DFT results

monoclinic Pd3CoB4 (Pm, no. 6), lattice fixed to that of Fe3CoB4 by r2SCAN -> density of states within about 0.2 eV of the Fermi energy 0.380 states/eV per atom
GeSc2Se2Te2, two-dimensional crystal by LDA -> density of states within about 0.2 eV of the Fermi energy 0.292 states/eV per atom
monoclinic Cu4AuAgSn4 (Pm, no. 6), lattice fixed to that of Pd4AuAgSn4 by LDA -> density of states within about 0.2 eV of the Fermi energy 0.359 states/eV per atom
rhombohedral TiNbNi4Al2 (R-3m, no. 166), lattice fixed to that of TiNbRu4Al2 by r2SCAN -> density of states within about 0.2 eV of the Fermi energy 0.860 states/eV per atom
tetragonal Si2CGe (P-4m2, no. 115), (001)-plane biaxial strain: -1% by WC -> density of states within about 0.2 eV of the Fermi energy 0.224 states/eV per atom
orthorhombic PdCuSn8 (C222, no. 21) by PBE -> density of states within about 0.2 eV of the Fermi energy 0.423 states/eV per atom
trigonal PtMoSe4 (P3m1, no. 156) by LDA (remark: doubtful) -> density of states within about 0.2 eV of the Fermi energy 0.233 states/eV per atom
orthorhombic Fe2PtNi (Cmmm, no. 65), (010)-plane biaxial strain: -2% by PBEsol -> density of states within about 0.2 eV of the Fermi energy 0.649 states/eV per atom, spin polarisation of the electronic states near the Fermi level -32.09 %, largest local spin magnetic moment μ_spin 2.633 Bohr magnetons, E(ε) − E(0) 12.32 meV atom⁻¹, mean in-plane stress σ∥ (positive = tensile) -8.013 GPa
cubic NbTiCo4 (F-43m, no. 216) by PBE -> density of states within about 0.2 eV of the Fermi energy 1.467 states/eV per atom, spin polarisation of the electronic states near the Fermi level -2.81 %, largest local spin magnetic moment μ_spin 0.209 Bohr magnetons
tetragonal Th3Al2 (P4/mbm, no. 127), (001) plane strained biaxially by +3%, remaining dimensions unchanged by r2SCAN -> density of states within about 0.2 eV of the Fermi energy 1.156 states/eV per atom, E(ε) − E(0) 25.09 meV atom⁻¹, mean in-plane stress σ∥ (positive = tensile) 4.540 GPa
TiAl3 (Pmm2) by PBE -> density of states within about 0.2 eV of the Fermi energy 0.665 states/eV per atom, mean Fermi velocity ⟨vF⟩ 4.454 10⁵ m/s
VTa3P4 (Pmm2), on the lattice of VMo3P4 by PBEsol -> density of states within about 0.2 eV of the Fermi energy 0.197 states/eV per atom
rhombohedral Al3AsSe3 (R3m, no. 160) by PBEsol (remark: doubtful) -> density of states within about 0.2 eV of the Fermi energy 0.428 states/eV per atom
monoclinic ZrPtNi2Si4 (Pm, no. 6) by PBEsol -> density of states within about 0.2 eV of the Fermi energy 0.382 states/eV per atom
cubic Ag3Sb (Pm-3m, no. 221) by PBEsol -> density of states within about 0.2 eV of the Fermi energy 0.288 states/eV per atom, mean Fermi velocity ⟨vF⟩ 10.62 10⁵ m/s
Sn2AsBr (Amm2), at 1.5 GPa by optB86b-vdW (remark: doubtful) -> density of states within about 0.2 eV of the Fermi energy 0.138 states/eV per atom
tetragonal Sr2RuO2S2 (I4/mmm, no. 139) by PBE -> density of states within about 0.2 eV of the Fermi energy 0.470 states/eV per atom, spin polarisation of the electronic states near the Fermi level -43.54 %, largest local spin magnetic moment μ_spin 1.249 Bohr magnetons
hexagonal TiCoGe (P-62m, no. 189), (11-20) plane strained biaxially by +2.4%, remaining dimensions unchanged by PBE -> density of states within about 0.2 eV of the Fermi energy 0.818 states/eV per atom, spin polarisation of the electronic states near the Fermi level 12.94 %, largest local spin magnetic moment μ_spin 0.328 Bohr magnetons
trigonal Cu2MgHfS4 (P-3m1, no. 164) by r2SCAN -> density of states within about 0.2 eV of the Fermi energy 0.425 states/eV per atom
orthorhombic ordered TiSi0.5Ge0.5 (Pmma, no. 51), (010)-plane biaxial strain: +2% by SCAN -> density of states within about 0.2 eV of the Fermi energy 0.440 states/eV per atom, mean in-plane stress σ∥ (positive = tensile) 3.010 GPa
monoclinic FeCo2NiB4 (Pm, no. 6) by LDA -> density of states within about 0.2 eV of the Fermi energy 0.336 states/eV per atom, largest local spin magnetic moment μ_spin 0.021 Bohr magnetons, spin polarisation of the electronic states near the Fermi level -14.41 %
Ag3Cu3Sn2 (Pm) by AM05 -> density of states within about 0.2 eV of the Fermi energy 0.236 states/eV per atom
NbWTe4 (Cm) by rev-vdW-DF2 -> density of states within about 0.2 eV of the Fermi energy 0.542 states/eV per atom
rhombohedral cobalt monogermanide (R-3m, no. 166), (11-20)-plane biaxial strain: +0.5% by PBEsol -> density of states within about 0.2 eV of the Fermi energy 0.824 states/eV per atom, mean Fermi velocity ⟨vF⟩ 3.478 10⁵ m/s, spin polarisation of the electronic states near the Fermi level -19.55 %, largest local spin magnetic moment μ_spin 0.275 Bohr magnetons, E(ε) − E(0) 0.472 meV atom⁻¹, mean in-plane stress σ∥ (positive = tensile) 1.393 GPa
tetragonal CuSnO2 (P4mm, no. 99), [100] axis strained uniaxially by -3% by PW91 -> density of states within about 0.2 eV of the Fermi energy 0.398 states/eV per atom, mean Fermi velocity ⟨vF⟩ 3.566 10⁵ m/s
Ru3Mo2NiCu2 (C222), on the lattice of Ru3Co2NiCu2 by WC -> density of states within about 0.2 eV of the Fermi energy 0.879 states/eV per atom
Sb2SiO5 (Imm2), on the lattice of Sb2CO5 by PBE+D3(BJ) -> density of states within about 0.2 eV of the Fermi energy 0.071 states/eV per atom
In3Ga2Sb5 (R3m), -1.5% biaxial strain in the (0001) plane by LDA (remark: doubtful) -> density of states within about 0.2 eV of the Fermi energy 0.022 states/eV per atom
tetragonal HgPbSe2 (P4/mmm, no. 123), lattice fixed to that of HgPbS2 by vdW-DF2 -> density of states within about 0.2 eV of the Fermi energy 0.255 states/eV per atom, mean Fermi velocity ⟨vF⟩ 5.752 10⁵ m/s
cubic TiCo (Pm-3m, no. 221), lattice fixed to that of TiOs by PBEsol -> density of states within about 0.2 eV of the Fermi energy 0.950 states/eV per atom, mean Fermi velocity ⟨vF⟩ 3.181 10⁵ m/s, spin polarisation of the electronic states near the Fermi level 41.67 %, Voigt–Reuss–Hill shear modulus 53.08 GPa, Young's modulus (Voigt–Reuss–Hill average) 135.9 GPa, elastic modulus C11 183.1 GPa; vs observed: unstrained TiCo (Pm-3m): shear modulus 54 GPa, Young's modulus 143 GPa, C11 203 GPa (rectangular parallelepiped resonance)
monoclinic NbWMoS6 (Cm, no. 8), (010)-plane biaxial strain: +1.5% by PBE+D3(BJ) -> density of states within about 0.2 eV of the Fermi energy 0.337 states/eV per atom, E(ε) − E(0) 3.070 meV atom⁻¹, mean in-plane stress σ∥ (positive = tensile) 2.054 GPa
1T-titanium(IV) telluride (P-3m1, no. 164), (0001)-plane biaxial strain: +2% by PBE+D3(BJ) -> density of states within about 0.2 eV of the Fermi energy 0.472 states/eV per atom, mean Fermi velocity ⟨vF⟩ 4.175 10⁵ m/s, E(ε) − E(0) 6.145 meV atom⁻¹, mean in-plane stress σ∥ (positive = tensile) 1.857 GPa